Calculated properties

[DFT (PBEsol)] Cd12 Mo1 (Im-3, no. 204): atomic volume = 20.6 Å³ per atom
[PBEsol+D3(BJ)] ordered Mg0.5Zn0.5Se (P-6m2, no. 187), +3% [0001] uniaxial strain: atomic volume = 22.7 Å³ per atom
[rVV10] C5 Fe1 Te5 (C2/c, no. 15): atomic volume = 27.3 Å³ per atom
[GFN1-xTB (tight binding)] Ag1 Br4 Cu1 Zn1 (P1, no. 1): atomic volume = 29.6 Å³ per atom
[hybrid DFT (HSE06)] Cd2AsN3 (Cmc21): atomic volume = 14.1 Å³ per atom
[DFT (PBEsol)] V4PbC2As (P-6m2): atomic volume = 12.6 Å³ per atom
[MACE-MPA-0 (machine-learned potential)] Al3 B1 Co6 Y2 (P-6m2, no. 187): atomic volume = 13.9 Å³ per atom
[PET-MAD-S 1.6 (machine-learned potential)] P2 Pd8 Sb1 (C2/m, no. 12), ε_biax = -1.5% in the (100) plane: atomic volume = 15.2 Å³ per atom
[PET-OMat-S (machine-learned potential)] Cd2 Pt6 Si1 (C2/m, no. 12): atomic volume = 17.3 Å³ per atom
[DFT (PBEsol)] H8NC3Cl (P21/c, no. 14), +1.2% [010] uniaxial strain: atomic volume = 9.4 Å³ per atom; vs experimental value: unstrained H8NC3Cl (P21/c): volume = 9.42 Å³/atom (296 K, diffraction)
[DFT (r2SCAN)] As3 Au1 O6 (P2/m, no. 10): atomic volume = 13.4 Å³ per atom
[MS1] Cu3 Nb1 O4 (I-42m, no. 121): atomic volume = 12.5 Å³ per atom
[DFT (PBEsol)] Pb1 Se3 Ti1 (Amm2, no. 38): atomic volume = 25.6 Å³ per atom
[WC] MnAg3 (Pm-3m) (remark: not the ground state): atomic volume = 16.4 Å³ per atom
[DFT (r2SCAN)] Ag2 Al1 Bi1 Se4 (C2/m, no. 12): atomic volume = 22.4 Å³ per atom
[HISS] ZrTiVN4 (Cmc21): atomic volume = 9.9 Å³ per atom
[r²SCAN+D3(BJ)-ATM] C24H16S2 (P21/c, no. 14): atomic volume = 9.7 Å³ per atom; vs experimental value: volume = 10.14 Å³/atom (293 K, diffraction)
[DFT-LDA] alpha-nitrogen (Pa-3, no. 205), at 1 gigapascals: atomic volume = 14.3 Å³ per atom
[rVV10] C7H8Cl2O4 (C2, no. 5), at 2 gigapascals: atomic volume = 9.9 Å³ per atom; vs experimental value: C7H8Cl2O4 (C2) at ambient pressure: volume = 11.42 Å³/atom (100 K, diffraction)
[hybrid DFT (HSE06)] Zr2Co3Ni (R-3m), +1.5% biaxial strain in the (10-10) plane: atomic volume = 13.5 Å³ per atom
[DFT (PBEsol)] CaAgSb (Pnma), +1.5% biaxial strain in the (001) plane: atomic volume = 24.3 Å³ per atom; vs experimental value: unstrained CaAgSb (Pnma): volume = 24.75 Å³/atom (diffraction)
[r²SCAN+D3(BJ)] C10H4I2N4S4 (P21/c, no. 14) (remark: doubtful: it relaxed to a cell whose proportions differ from the given one's by over 8%): atomic volume = 16.0 Å³ per atom
[hybrid DFT (HSE06)] Ga3 Pt1 Y4 (Imm2, no. 44), at 2 gigapascals: atomic volume = 23.0 Å³ per atom
[DFT (PBEsol)] Fe2 Sb3 (R-3c, no. 167): atomic volume = 18.8 Å³ per atom
[SCAN+rVV10] Ca2 O4 V1 (I-42d, no. 122), FM ordering: atomic volume = 14.8 Å³ per atom
[DFT-LDA] K1 Na1 Nb2 Se6 (Cmm2, no. 35): atomic volume = 24.5 Å³ per atom
[DFT (PBEsol)] Pt1 Rh1 W6 (P4/mmm, no. 123), at 1.5 gigapascals: atomic volume = 15.2 Å³ per atom
[DFT (r2SCAN)] Al4 As1 N2 Sb1 (Pmm2, no. 25), ε_biax = +2% in the (100) plane (remark: doubtful: the k-mesh, or the interpolation on it, may be too coarse): atomic volume = 16.6 Å³ per atom
[WC] ZnSiO3 (zinc metasilicate) (Amm2, no. 38): atomic volume = 13.1 Å³ per atom; vs experimental value: ZnSiO3 (C2/c): volume = 11.05 Å³/atom (diffraction)
[PET-OMat-S (machine-learned potential)] CuCr4AlSe8 (F-43m), +2% uniaxial strain along [110]: atomic volume = 21.0 Å³ per atom
[PET-OMAD-S (machine-learned potential)] ordered HfTe0.25Se0.75 (C2, no. 5), ε_biax = +1.6% in the (010) plane: atomic volume = 20.3 Å³ per atom
[AM05] Mg1 S4 Se1 Zn4 (Imm2, no. 44): atomic volume = 21.1 Å³ per atom